Calculated properties

Task: estimate the r2SCAN meta-GGA result for SrAl5 in P6/mmm.
Answer: average volume per atom 21 Å3/atom

Q: What does r2SCAN+U+rVV10 give for chromium(III) oxychloride in Pmmn?
A: The average volume per atom is 16 Å3/atom.

Q: What does r2SCAN meta-GGA give for PbSn7 in P-43m?
A: The average volume per atom is 36 Å3/atom.

Q: What does r2SCAN+rVV10 give for CdSnBiAs in Cc?
A: The average volume per atom is 32 Å3/atom.

Task: estimate the r2SCAN meta-GGA result for Gd8Lu7RhO24 in P-1.
Answer: average volume per atom 13 Å3/atom

Q: What does r2SCAN meta-GGA give for SrIr4Ge6 in I-42m?
A: The average volume per atom is 18 Å3/atom.

Task: estimate the r2SCAN meta-GGA result for IrCuAl2 in Cmme.
Answer: average volume per atom 13 Å3/atom

Q: What does r2SCANh give for ordered MgIn0.125Al1.875GeN4 in I-4?
A: The average volume per atom is 11 Å3/atom.

Task: estimate the r2SCANh result for ordered CuGe0.875Si0.125ON in Cm.
Answer: average volume per atom 13 Å3/atom

Task: estimate the r2SCAN meta-GGA result for Ga2TeSe2 in I41md.
Answer: average volume per atom 29 Å3/atom
As measured, Ga2TeSe2 (I41md) has a volume of 28.26 Å³/atom (diffraction).

Q: What does r2SCAN meta-GGA give for BaPb3Bi in R3m?
A: The average volume per atom is 39 Å3/atom.

Task: estimate the r2SCAN meta-GGA result for K2Zn3S4 in Ibam.
Answer: average volume per atom 23 Å3/atom